NaBeB3O6 (Pna21): theory against experiment

Volume: expt.: 10.85 Å³/atom (293 K, diffraction) | calculated: DFT (r2SCAN) 10.77 Å³/atom